Computed values

Ti2Rh (001) surface in I4/mmm, 19.4 Å film; PBEsol; work function Φ: 4.15 eV
MgZn2O3 in P21/m, substitutional lithium on the zinc site (LiZn) (site 2 of 2), 1 in 8; LDA (remark: doubtful: the moment doesn't fit the electron count, so bands are partly filled on this k-mesh); calculated widest band gap in the vicinity of the Fermi level: 2.355 eV; calculated HOMO-LUMO gap: 0.000 eV [observed: MgZn2O3 (alloy, P63mc): band gap = 3.99 eV (film, optical transmission)]
YNi4As2 in P42/mnm, neutral arsenic vacancy (VAs), 28-atom cell; r2SCAN; density of electronic states g(E) within roughly 0.4 eV on either side of the Fermi level: 0.790 states/eV per atom
In2Al5As7 in Cm, substitutional zinc on the aluminum site (ZnAl) (site 2 of 5), 1 in 15; r2SCAN; energy of substitution: 1.32 eV
Cd7S3SeTe3 in R3m, neutral tellurium vacancy (VTe) (site 1 of 3), 42-atom cell, from the pure elements; HSE06 (remark: doubtful: it includes the strain energy of another functional's geometry); formation energy: 2.38 eV
CrZrTaC3 in Imm2; MACE-MPA-0 (machine-learned potential); lowest zone-centre optic mode frequency (negative when imaginary): 70.66 cm^-1
YFeIn5 in Pmmm, substitutional zirconium on the yttrium site (ZrY), 1 in 4; PBEsol; density of electronic states g(E) within roughly 0.4 eV on either side of the Fermi level: 0.471 states/eV per atom; total magnetic moment per cell: 0.001 Bohr magnetons; maximum spin magnetic moment on a single atom: 1.749 Bohr magnetons
V5Ru2 in C2/m; r2SCAN+SOC; density of electronic states g(E) within roughly 0.2 eV on either side of the Fermi level: 0.620 states/eV per atom
K2IrCl2Br4 (110) surface in C2/m, 11.5 Å film; r2SCAN; magnetic moment: 0.11 μB per atom
Cr9CoIr2 in Immm; PBEsol; enthalpy of formation: 0.06 eV/atom
Ca2MgCu2 in P-3m1; r2SCAN-L; density of electronic states g(E) within roughly 0.4 eV on either side of the Fermi level: 0.672 states/eV per atom
Zn2TiO4 in Fd-3m, neutral titanium antisite on the zinc site (TiZn), 28-atom cell, from the pure elements; MS-B86bl (remark: doubtful: it includes the strain energy of another functional's geometry); formation energy: -1.76 eV
Zn5SSe2Te2 (100) surface in I-4m2, 6.1 Å film; HISS+SOC; E_vac − E_CBM: 3.28 eV
Co2Pt in Pnma; r2SCAN; density of electronic states g(E) within roughly 0.4 eV on either side of the Fermi level: 0.814 states/eV per atom; degree of spin polarisation around EF: -70.86 %; maximum spin magnetic moment on a single atom: 2.115 Bohr magnetons
ordered ScAs0.25Sb0.75 in Cmmm, substitutional tin on the antimony site (SnSb) (site 2 of 2), 1 in 12; LDA; density of electronic states g(E) within roughly 0.4 eV on either side of the Fermi level: 0.252 states/eV per atom
ScNi2B in P3212, substitutional silver on the nickel site (AgNi), 1 in 18; LDA (remark: doubtful: it includes the strain energy of another functional's geometry); energy of substitution: 1.65 eV
Sr2MoAlO6 in Fm-3m, neutral Al vacancy, 40-atom cell, from the pure elements; TM (remark: doubtful: it includes the strain energy of another functional's geometry); formation energy: 5.51 eV
Ga2GeBi in I-42d, neutral germanium vacancy (VGe), 32-atom cell, from the pure elements; r2SCAN (remark: doubtful: it includes the strain energy of another functional's geometry); formation energy: 1.92 eV
LaYAlGa in I-4m2; LDA (VWN); density of electronic states g(E) within roughly 0.4 eV on either side of the Fermi level: 0.558 states/eV per atom
Ta5CrC6 in P-1, neutral carbon self-interstitial (C_i), 36-atom cell; PBEsol; density of electronic states g(E) within roughly 0.4 eV on either side of the Fermi level: 0.353 states/eV per atom; degree of spin polarisation around EF: 8.28 %; total magnetic moment per cell: 4.886 Bohr magnetons; maximum spin magnetic moment on a single atom: 1.700 Bohr magnetons
Ni3Te2Se4 (110) surface in C2/m, 7.2 Å film; SOGGA; work function Φ: 5.14 eV
LaCu2GaGe (100) surface in P4/nmm, 4.2 Å film; HSE06; density of electronic states g(E) within roughly 0.2 eV on either side of the Fermi level: 0.728 states/eV per atom
Nb3V2N5 in P-6m2, substitutional oxygen on the nitrogen site (O_N) (next to 3 Nb and 3 V), 1 in 20; HSE12s; density of electronic states g(E) within roughly 0.4 eV on either side of the Fermi level: 0.090 states/eV per atom
Sn2Pt2S7Te in Cm, neutral sulfur vacancy (VS) (site 3 of 5), 24-atom cell; r2SCANh; calculated widest band gap in the vicinity of the Fermi level: 0.299 eV; calculated HOMO-LUMO gap: 0.299 eV
LaTaSi3 (11-20) surface in P63/mmc, 9.3 Å film; r2SCAN; γ_surf: 1.73 J m-2
Cs2SnCl4Br2 (100) surface in I4/mmm, 11.3 Å film; HSE06; ionisation energy: 7.73 eV
BaScP in P4/nmm; HSE06; calculated band gap: 0.00 eV
VCoGe in Pnma; BLYP (remark: doubtful: it includes the strain energy of another functional's geometry); enthalpy of formation: -0.12 eV/atom
HfTiV2O8 in Pm; LDA; calculated band gap: 0.00 eV
CsRbLi2Cd2Te4 in C222; HSE06; crystal density: 4.757 g/cm³; mean NN distance: 3.082 angstrom; lattice parameter a: 6.560 angstrom; lattice constant b: 15.70 angstrom; unit-cell parameter c: 6.558 angstrom; average distance d_avg from Cs to the 8 nearest atoms: 3.978 angstrom
half-Heusler TiPtGe, substitutional sodium on the germanium site (NaGe), 1 in 8; PBEsol+SOC; maximum spin magnetic moment on a single atom: 0.227 Bohr magnetons; largest magnitude of the atomic orbital moment μL: 0.020 Bohr magnetons
Ti2Rh3Cu, (10-10)-oriented film, about 7 Å thick ({211} on the underlying cubic axes), with Mn for the outermost Cu; HSE06; calculated band gap: 0.00 eV